Simulation summary

We ran PBE+D3(BJ) on a 2D form of TaSe2 (bilayer, one layer rotated by 180°, Se directly above Ta) and found that its cell length a is 3.431 angstrom, its mean nearest-neighbour distance is 2.598 angstrom, its vertical distance between the top and bottom atoms is 9.732 angstrom and its center-to-center interlayer distance is 6.363 angstrom.
When a 2D form of TaS2 is calculated with rev-vdW-DF2, the formation energy is -1.09 eV/atom.
When NbScO4 (Cmmm) is calculated with GGA-PBE, the cell length a is 6.701 angstrom, the b-axis lattice constant is 6.919 angstrom, the lattice parameter c is 3.134 angstrom, the mass density is 4.613 g cm⁻³, the mean nearest-neighbour distance is 2.008 angstrom and the mean nearest-neighbour (NN) distance of niobium for a coordination number of 6 is 2.008 angstrom.
When CoIrSi2 (Pmc2_1) is calculated with WC, the average DOS within approximately ±0.4 eV of the Fermi level is 0.425 states/eV per atom.
We ran SevenNet-l3i5 (machine-learned potential) on Ta2LiKO6 (R3) and found that its volume is 12.9 Å³/atom.
When a 2D form of MoTe2 is calculated with optB88-vdW, the electron affinity (EA) is 4.03 eV.
We ran GGA-PBE on Al2GaInP4 (P-4m2) (1/1 SL) and found that its directionally averaged hole effective mass (harmonic mean) is 0.266 m_0.
We ran PBE+D3(BJ) on WMoSe2S2 (P-6m2) (2 + 2 superlattice) (remark: doubtful) and found that its ⟨ε_∞⟩ is 13.32 and its orientationally averaged refractive index in the long-wavelength limit is 3.650.
We ran rSCAN on a 2D form of PtO2 and found that its electron affinity (EA) is 5.46 eV.
We ran GGA-PBEsol on CaC2-type BaO2 and found that its volume is 16.3 Å³/atom. Experiment gives it a volume of 16.52 Å³/atom (diffraction).
We ran GGA-PBE on FeMnS2O8 (C2/m) (1/1 SL) (remark: doubtful) and found that its directionally averaged hole effective mass (harmonic mean) is 6.123 m_0.
We ran PBE+D3(BJ) on a sheet of In2S3 (two layers, turned 180°, S over In) and found that its IP is 6.74 eV.
When NbTaZr2N4 (P2_1/m) (2/2 SL) is calculated with r²SCAN, the average DOS within approximately ±0.4 eV of the Fermi level is 0.335 states/eV per atom.
We ran r²SCAN on Ni2PdCoGe2Si2 (Pmm2) (2/2 SL) and found that its calculated band-gap energy is 0.00 eV.
When SnAlZr3Hf3 (R3) (1/1 SL) is calculated with PET-OMat-S (machine-learned potential), the Debye temperature Θ_D from the average sound velocity is 263.5 K.
When As2SSeI2 (Pmn2_1) is calculated with PBE+D3(BJ), the mass density is 5.243 g cm⁻³, the mean nearest-neighbour distance is 2.568 angstrom, the cell length a is 3.870 angstrom, the b-axis lattice constant is 8.412 angstrom, the lattice parameter c is 10.01 angstrom and the mean nearest-neighbour (NN) distance of arsenic for a coordination number of 3 is 2.520 angstrom.
When ZnSrNF (P4/nmm) is calculated with PBE+D3(BJ), the calculated band-gap energy is 1.20 eV.
When ThSiTe (I4/mmm) is calculated with rev-vdW-DF2 (remark: doubtful: it includes the strain energy of another functional's geometry), the formation energy is -0.92 eV/atom.
When K4Cl2IBr (P2/m) (1 + 1 superlattice) is calculated with LDA (remark: doubtful), the directionally averaged hole effective mass (harmonic mean) is 1.186 m_0.
We ran PET-MAD-S 1.6 (machine-learned potential) on Sn2Pb2S2TeSe (Pm) (2/2 SL) and found that its volume is 29.3 Å³/atom.
We ran MACE-MPA-0 (machine-learned potential) on 2H-CuGaO2 (P63/mmc) and found that its formation energy is -1.47 eV/atom.
We ran GGA-PBE on In2AlScN4 (P2/c) (2/2 SL) and found that its volume is 11.5 Å³/atom.
When GaAlIn2AsSb3 (Pm) (2/2 SL) is calculated with GGA-PBE, the volume is 31.4 Å³/atom.
We ran HSE06@PBE on Sn2ZrHfO8 (P-1) (1/1 SL) and found that its calculated band-gap energy is 4.41 eV.